GaS (R-3m), 2D sheet, 1 layer
functional: PBE+D3(BJ)
valence band maximum below the vacuum level: 6.22 eV
measured: GaS (P63/mmc): ionisation energy = 6.5 eV (ultraviolet photoemission in ultrahigh vacuum)